cubic CsPbF3, -1.5% axial strain in the [001] direction
functional: PET-MAD-S 1.6 (machine-learned potential)
V/N: 22.3 Å3/atom
experiment: unstrained CsPbF3 (Pm-3m): volume = 22.12 Å³/atom (diffraction)